rev-vdW-DF2 predicts that Cd2AsI (R-3m) (remark: doubtful: it includes the strain energy of another functional's geometry) has a formation enthalpy of -0.3 eV per atom. PBEsol predicts that tetragonal zirconia (+1% [100] uniaxial strain) has a strain energy of 0.744 meV atom⁻¹ and an applied uniaxial stress (σ > 0 for tension) of 2.317 GPa. PBE+D3(BJ) predicts that AgGaSSe (R3m) has a mean atomic volume of 22 Å3/atom. PBEsol gives orthorhombic In4Te2SeS (Fmm2, orthorhombic) ((010) in-plane biaxial strain of +1%) a strain energy of 0.795 meV atom⁻¹ and a mean in-plane normal stress in the tension-positive convention of 0.643 GPa. PBEsol gives rhombohedral Zn7S4Se3 (R3m, rhombohedral) a cell parameter a of 3.870 Å, a cell length c of 66.60 Å, a ρ of 4.745 g cm⁻³, an avg. NN distance rNN of 2.350 Å, a shortest center-to-vertex distance in the Se coordination polyhedron of 2.405 Å and a longest Se–neighbour distance in the first coordination sphere of 2.445 Å. Measurements on LaNi9Si4 (I4/mcm) find a = 7.872, c = 11.481 Å (diffraction). PBE gives LaNi9Si4 (I4/mcm) a cell parameter a of 7.850 Å and a cell length c of 11.44 Å. HSE06@PBE gives Mg3Cd4SeTe6 (Cm) a calculated VBM–CBM gap of 2.0 eV. PBEsol predicts that MgHgZnS3 (P3m1) (-0.8% biaxial strain in the (0001) plane) (remark: doubtful) has a static dielectric constant κ of 11. LDA gives tetragonal lanthanum scandium iron oxide (La2ScFeO6) (P4/mmm, tetragonal) a density of states within about 0.2 eV of the Fermi energy of 0.425 states/eV per atom and a near-EF spin polarization of -77.66 %. PBE+D3(BJ) predicts that trigonal zirconium tungsten molybdenum sulfide (Zr2WMoS8) (P3m1, trigonal) has a cell parameter a of 3.333 Å, a cell length c of 24.13 Å, a ρ of 5.141 g cm⁻³, an avg. NN distance rNN of 2.484 Å, a shortest center-to-vertex distance in the S coordination polyhedron of 2.443 Å and a longest S–neighbour distance in the first coordination sphere of 2.527 Å. Experimentally, KNbO3 (distorted perovskite, Amm2) has a density of 4.62 g/cm³. PBE gives rhombohedral potassium niobate (R3m, rhombohedral) (initial symmetry: Cc (No. 9)) a ρ of 4.459 g cm⁻³, an avg. NN distance rNN of 2.071 Å, a cell parameter a of 5.735 Å, a cell length c of 7.060 Å and a minimum nearest-neighbour distance for Nb of 1.893 Å. r2SCAN+D3(BJ) gives trigonal PbZnSSe (P3m1, trigonal) (+1.5% [1-100] uniaxial strain) a directionally averaged hole effective mass (harmonic mean) of 0.334 mₑ.